First-principles data

crystal & symmetry & system & theory & remark & calculated energy band gap [eV] & experimental value \\
\hline
Sb$_2$SSe$_2$ & R3m & free-standing 2D crystal, 3L & HSE06+D3 & - & 0.4 & Sb2SSe2 (alloy, Pnma): band gap 1.25 eV (nanostructure, optical absorption) \\
KTaO$_3$(10-11) surface & R-3 & 13.6 Å thick film & HISS & - & 6.6 & bulk KTaO3 (perovskite, Pm-3m): band gap 3.5 eV (approximate) \\
rutile VO2 & P42/mnm & (101) surface, 4.8 Å film & HSE03 & doubtful & 1.2 & bulk VO2 (phase not stated): band gap 0.61 eV (semiconducting phase, from analysis of transport data, electrical measurements) \\
InB$_4$N$_5$ & Cm & - & HSE06 & - & 3.5 & - \\
TaMo2C & P63/mmc & (11-20) surface, 4.5 Å film & HSE03 & - & 0.0 & - \\
Rb$_2$AgVSe$_4$ & Fddd & - & PBEsol & - & 1.0 & - \\
SrPt2InSb & P21/m & - & HSE12s+SOC & - & 0.0 & - \\
LaOH & F-43m & (110) surface, 7.9 Å film & LDA & - & 3.0 & - \\
Na$_2$H$_6$PtO$_6$ & P-3 & free-standing 2D crystal, 1 layer thick & HSE06+D3 & - & 5.1 & - \\
AsTe2 & P-3m1 & - & HSE06 & - & 0.0 & - \\
IrCuZnGa & I-4m2 & (100) surface, 3.8 Å film & TM & - & 0.0 & - \\
Rh & - & (0001) surface slab, around 13 angstroms thick, outermost rhodium swapped out for ruthenium & r2SCAN & - & 0.0 & - \\
HfTiSi & - & (101) surface slab, around 10 Å in thickness, indices relative to the ordered structure's axes & PBEsol & - & 0.0 & - \\
Pt$_4$Ag$_2$Se$_3$S$_3$ & P3m1 & - & evGW0@r²SCAN & - & 0.2 & - \\
V$_{10}$CuAu & C2/m & - & HSE06 & - & 0.0 & - \\
VCrRu$_2$ & P4/mmm & - & optB88-vdW+SOC & - & 0.0 & - \\
HfS2Cl2 & C2/m & sheet, 2 layers & HSE06+D3 & - & 2.7 & - \\
InAlN$_2$(010) surface & Pna2$_1$ & 16.6 Å thick film & HSEsol & - & 2.5 & Al0.5In0.5N (alloy, wurtzite, P63mc): optical gap 2.56 eV (film, sputtered on sapphire, degenerate n-type 10^20-10^21 cm-3, Burstein-Moss shifted) \\
Ca2ScOsO6 & P21/c & (010) surface, 11.2 Å film & HISS & not the ground state & 2.9 & - \\
W$_5$Sn & Cmmm & - & r2SCAN & - & 0.0 & - \\
RuRh$_8$(100) surface & I4/mmm & 12.0 Å thick film & HSE06 & - & 0.0 & - \\
Au$_6$InSb & Pmm2 & - & HSE03 & - & 0.0 & - \\
TiAuCu$_2$ & Fm-3m & - & PBEsol & - & 0.0 & - \\
Fe & - & (0001) film, about 8 Å thick, with In for the outermost Fe & PBEsol & - & 0.0 & - \\
Sc$_2$AsS(11-20) surface & R-3m & 5.6 Å thick film & PBEsol & - & 0.0 & - \\
Ag$_2$Zn$_8$Ga & C2/m & - & HSE06 & - & 0.0 & - \\
PdTl$_2$F$_6$(110) surface & Fm-3m & 9.0 Å thick film & PBEsol & - & 1.7 & - \\
RaF2 & Fm-3m & - & r²SCAN+D4+SOC & - & 6.4 & - \\
InAlAsSb & P3m1 & - & HSE06 & - & 0.4 & - \\
Pt$_2$NiCuAl$_6$ & P3m1 & - & HISS & - & 0.0 & - \\
Au$_2$Cu$_8$Ge & - & (100) surface slab, film thickness ~13 Å, plane indexed on the ordered lattice, Hg replacing the outermost Au atoms & HSE06 & - & 0.0 & - \\
AgSnGeSe$_4$ & C2 & - & HSE06 & - & 0.0 & - \\